Calculated properties

r²SCAN gives SnSF2 (space group P4/nmm) a volume of 20.7 Å³/atom.
r2SCAN+U gives LaCo2F7 (space group P21/c) a volume of 12.1 Å³/atom.
r2SCAN+rVV10 gives Sc3ZrO5N (space group I212121) a bulk modulus of 192 GPa.
r2SCAN+U predicts that Sr8YV3O16 (space group P4/m) has a formation energy of -3.06 eV/atom.
r²SCAN predicts that CaAlSn5 (space group R-3m) has a computed band gap of 0.00 eV.
HSEsol predicts that CsTlMnCl6 (space group F-43m) has a magnetic moment of 0.00 μB/atom.
HSE predicts that La3NiAlS7 (space group P63) has a computed band gap of 2.97 eV.
r²SCAN gives SrRhAl (space group P3m1) a formation energy of -0.77 eV/atom.
r²SCAN gives Ba2HfIrO6 (space group P-3m1) a magnetic moment of 0.10 μB/atom.
r²SCAN predicts that Ca2Bi2(PO4)3Cl (space group Cm) has a bulk modulus of 57 GPa.
r2SCAN+U gives MgZn4VO6 (space group C2/m) a shear modulus of 82 GPa and a Young's modulus of 215 GPa.
r2SCAN+U gives the (110) face of MnSnO4 (space group I41md) a surface energy of 1.32 J/m2.
r2SCAN+rVV10 predicts that the (101) face of LaNdMn2As2Te2 (space group Pmm2) has a surface energy of 0.90 J/m2.
r2SCAN+DMFT at 600 K with a fixed double counting gives NbNi2Pd9 (space group P-3m1) (double counting: fixed, bands: r2scan, kelvin: 600) a magnetic ions' share of the states at the poorer edge of the gap by DMFT, taken as 0 if there is no gap or a wide band sets it of 0.00 %.
r2SCAN+U predicts that Mn2MoO6 (space group P-1) has a formation energy of -1.90 eV/atom.
r²SCAN gives ZrFe5Ge (space group P4/nmm) a largest atomic moment of 2.85 μB, a magnetisation of 1.57 T, a size of the spin polarisation at Fermi level of 53 % and a lead of parallel spins over the best other order of 18 meV per magnetic atom.
r²SCAN predicts that Li2CoNi6Ga3 (space group P-3m1) has a magnetic moment of 0.30 μB/atom.
r²SCAN gives Hf3PtC2 (space group P63/mmc) a shear modulus of 112 GPa and a Young's modulus of 286 GPa.
r²SCAN predicts that TaCoSi2 (space group Pbam) has a volume of 12.9 Å³/atom.
r²SCAN predicts that VCrGe2 (space group Amm2) has a largest atomic moment of 2.40 μB, a magnetisation of 0.00 T, a size of the spin polarisation at Fermi level of 0.00 % and a lead of parallel spins over the best other order of -115 meV per magnetic atom.
r²SCAN gives Ti2VZn (space group P42/mmc) a shear modulus of 67 GPa and a Young's modulus of 170 GPa.
r²SCAN gives the (001) face of CaCoBH (space group P4/nmm) (treated as non-magnetic) a surface energy of 0.81 J/m2.
r²SCAN predicts that Lu2RuO6 (space group P321) has a volume of 12.7 Å³/atom.
r²SCAN predicts that BaHgGe2O6 (space group Pbcn) has a density of 5.99 g/cm³, an energy above competing phases of 55 meV/atom and a cohesive energy of 4.57 eV/atom.
r2SCAN+rVV10 predicts that MnTeCl6 (space group Pnn2) has a bulk modulus of 27 GPa.
r²SCAN gives YScTi2Fe6Al2 (space group Pm) a largest atomic moment of 2.56 μB, a magnetisation of 0.00 T and a size of the spin polarisation at Fermi level of 0.00 %.
r2SCAN+U gives CuFeSc2O5 (space group P63/mmc) a largest atomic moment of 3.79 μB, a magnetisation of 0.00 T and a lead of parallel spins over the best other order of -233 meV per magnetic atom.
r2SCAN+U gives CrRuTcO6 (space group R3) a formation energy of -1.63 eV/atom.
r2SCAN+D4 gives Nb2VSe8S (space group P21/m) a volume of 21.3 Å³/atom.
r2SCAN+rVV10 gives Sb2B3N3TeI (space group P321) a volume of 21.3 Å³/atom.
anisotropic Eliashberg theory in r2SCAN gives NbPS (space group Immm) a superconducting temperature by anisotropic Eliashberg theory in r2SCAN of 5.6 K. Experimentally, it has a superconducting temperature of 13 K.
r2SCAN+U+rVV10 predicts that LiV2OF7 (space group C2/m) has a formation energy of -2.88 eV/atom.